[HSE06] V2Ni [Fmmm], +1% biaxial strain in the (010) plane (remark: without LO-TO splitting): ω_max(Γ) = 304 cm⁻¹
[PBEsol] monoclinic Al1 Ga2 In1 N2 P2 [Pm, No. 6] (remark: without LO-TO splitting): ω_max(Γ) = 542 cm⁻¹
[r2SCAN] orthorhombic Au1 O1 Sc1 Se1 [Cmme, No. 67] (remark: without LO-TO splitting): ω_max(Γ) = 514 cm⁻¹
[HSE06+D3] tetragonal Bi2 O1 S2 [P4/nmm, No. 129], +4.5% [001]/[100] shear strain (remark: without LO-TO splitting): ω_max(Γ) = 498 cm⁻¹
[r2SCAN] RbH [Pm-3m] (remark: without LO-TO splitting): ω_max(Γ) = 400 cm⁻¹
[HSE06+D3] trigonal Bi4 S3 Sb2 [P-3m1, No. 164], +1.5% biaxial strain parallel to (0001) (remark: without LO-TO splitting): ω_max(Γ) = 223 cm⁻¹
[LDA] trigonal P2 Sn2 Te5 [P-3m1, No. 164] (remark: without LO-TO splitting): ω_max(Γ) = 250 cm⁻¹
[PBEsol] orthorhombic Al2 As1 In2 P1 Sb2 [Fmm2, No. 42], [100] axis strained uniaxially by +2% (remark: without LO-TO splitting): ω_max(Γ) = 349 cm⁻¹
[r2SCAN] trigonal Ca1 Ge1 H1 In1 [P3m1, No. 156] (remark: without LO-TO splitting): ω_max(Γ) = 1178 cm⁻¹
[HSE06] tetragonal Ag4 Sb1 Sn1 [P4/mmm, No. 123] (remark: without LO-TO splitting): ω_max(Γ) = 145 cm⁻¹
[rVV10] TeS2 [C2], +4.5% shear strain between [001] and [010] (remark: doubtful: it relaxed to a cell whose proportions differ from the given one's by over 8%; without LO-TO splitting): ω_max(Γ) = 359 cm⁻¹
[SG4] tetragonal KN3 [I4/mcm, No. 140] (remark: without LO-TO splitting): ω_max(Γ) = 2180 cm⁻¹; vs measured: highest zone-centre phonon 2030 cm⁻¹ (powder, IR spectroscopy)
[PET-OMat-S (machine-learned potential)] trigonal C1 Ge3 Si2 [P3m1, No. 156] (remark: without LO-TO splitting): ω_max(Γ) = 722 cm⁻¹
[r2SCAN] monoclinic Bi1 O4 Sc1 [C2/c, No. 15] (remark: without LO-TO splitting): ω_max(Γ) = 646 cm⁻¹
[PET-OMAD-S (machine-learned potential)] tetragonal Si2 Ta1 Zn1 [P4/mmm, No. 123] (remark: without LO-TO splitting): ω_max(Γ) = 288 cm⁻¹
[r²SCAN+rVV10] monoclinic Br2 Pt1 S1 [P21/m, No. 11], +2% (100) biaxial strain, out-of-plane dimension fixed (remark: without LO-TO splitting): ω_max(Γ) = 386 cm⁻¹
[r2SCAN] orthorhombic C4 Nb1 V3 [Pmm2, No. 25] (remark: without LO-TO splitting): ω_max(Γ) = 700 cm⁻¹
[PBEsol] rhombohedral Pb3 Se4 Sn2 Te1 [R3m, No. 160], +4.5% [0001]/[1-100] shear strain (remark: without LO-TO splitting): ω_max(Γ) = 155 cm⁻¹
[PBEsol] trigonal Ag2 F6 Sn1 [P-31m, No. 162] (remark: without LO-TO splitting): ω_max(Γ) = 528 cm⁻¹
[PBEsol] monoclinic Ag1 Au1 Cl1 I1 [Cm, No. 8] (remark: without LO-TO splitting): ω_max(Γ) = 320 cm⁻¹
[PBEsol] Sn2Ge3S2Te3 [Cm], +1% uniaxial strain along [100] (remark: without LO-TO splitting): ω_max(Γ) = 233 cm⁻¹
[PET-OMat-S (machine-learned potential)] rhombohedral ordered In0.6Ga0.4Sb [R3m, No. 160] (remark: without LO-TO splitting): ω_max(Γ) = 196 cm⁻¹
[PET-MAD-S 1.6 (machine-learned potential)] hexagonal N1 W2 [P63/mmc, No. 194] (remark: without LO-TO splitting): ω_max(Γ) = 527 cm⁻¹
[r2SCAN] tetragonal Ge3 La1 Pt1 [I4mm, No. 107], [001] axis strained uniaxially by -1.5% (remark: without LO-TO splitting): ω_max(Γ) = 238 cm⁻¹
[r2SCAN] monoclinic C3 N6 Y2 [C2/m, No. 12], -3% biaxial strain parallel to (001) (remark: without LO-TO splitting): ω_max(Γ) = 2127 cm⁻¹
[MACE-MPA-0 (machine-learned potential)] orthorhombic Ge1 Pd5 Ru1 Si2 [Amm2, No. 38] (remark: without LO-TO splitting): ω_max(Γ) = 357 cm⁻¹
[PET-OMAD-S (machine-learned potential)] trigonal Ba1 N2 Pb2 [P-3m1, No. 164] (remark: without LO-TO splitting): ω_max(Γ) = 464 cm⁻¹
[HISS] hexagonal Cu1 Ge1 Ta1 [P63/mmc, No. 194], constrained to the ZrCuGe lattice (remark: without LO-TO splitting): ω_max(Γ) = 252 cm⁻¹
[r2SCAN] tetragonal Fr1 Hg1 Li1 S2 [I-4m2, No. 119], +1.5% [110]/[001] shear strain (remark: without LO-TO splitting): ω_max(Γ) = 296 cm⁻¹
[PBEsol] HfTaNbC2 [Imm2], +1% biaxial strain in the (001) plane (remark: without LO-TO splitting): ω_max(Γ) = 649 cm⁻¹
[HISS+SOC] trigonal Ba2 Rh1 [P-3m1, No. 164], constrained to the Ba2Au lattice (remark: without LO-TO splitting): ω_max(Γ) = 93 cm⁻¹
[PBEsol] trigonal As3 Ga2 In4 Sb3 [P3m1, No. 156] (remark: without LO-TO splitting): ω_max(Γ) = 241 cm⁻¹